Simulation summary

[LDA] hexagonal Ca1 Ge1 Hg1 [#194]: atomic volume = 22.6 Å³ per atom
[PBEsol] trigonal Ba1 Mo1 O6 Sb1 [#163]: formation energy = -2.15 eV per atom
[optPBE-vdW] rhombohedral P1 Y5 [#166]: density of states within about 0.2 eV of the Fermi energy = 1.266 states/eV per atom
[PBEsol] Mn2Fe3Pt2Ni3 [P4/mmm] (remark: not the ground state): density of states within about 0.2 eV of the Fermi energy = 0.866 states/eV per atom, electron spin polarization in an energy window around E_F = -35.76 %, highest spin moment of any atom = 3.331 μ_B
[MACE-MPA-0 (machine-learned potential)] orthorhombic Co1 Ni1 Zr1 [#63]: polycrystalline shear modulus in the Voigt-Reuss-Hill approximation = 54.84 GPa, modulus of elasticity (Hill average) = 147.6 GPa, Poisson's ratio (Voigt–Reuss–Hill average) = 0.345, isotropic aggregate V_P = 5.398 km s⁻¹, transverse wave speed c_T in a polycrystalline solid = 2.623 km s⁻¹, θ_D from elastic constants = 359.8 K
[HSE06] cubic Si₃N₄, uniaxial strain ε = +0.8% along [110]: calculated band-gap energy = 4.66 eV; vs measured: unstrained Si3N4 (Fd-3m): band gap = 4.85 eV (powder, soft X-ray emission and absorption)
[PET-OMAD-S (machine-learned potential)] K2Ga2As3 [P21/c], +1.5% uniaxial strain along [100]: strain energy = 1.036 meV/atom, uniaxial tensile stress (negative in compression) = 0.852 GPa
[PBEsol] Cd2Hf7O16 [R-3]: atomic volume = 12.0 Å³ per atom
[r²SCAN+D3(BJ)] GeSe [Pmma]: R(589 nm) = 22.25 %, refractive index at 589 nm = 2.769, k at 589 nm = 0.200, refractive index at 193 nm = 1.760, k at 193 nm = 2.458; vs measured: GeSe (Pnma): refractive index = 4.25 (at 589 nm)
[WC] triclinic As2 Cu1 O6 [#2] (remark: doubtful): m_h* (harmonic average over directions) = 2.800 m0
[PBEsol] CrFe5In2 [I4/mmm]: transverse wave speed c_T in a polycrystalline solid = 2.555 km s⁻¹, θ_D from elastic constants = 360.2 K
[LDA] trigonal N2 P1 U2 [#164]: net magnetization = 0.19 Bohr magnetons per atom